How well do first-principles methods describe CaEu2Cu2O6 (C2/c)?

Volume: calculated: r²SCAN+U 12.5 Å³/atom; DFT (r2SCAN) 12.57 Å³/atom | measured: 12.38 Å³/atom (diffraction)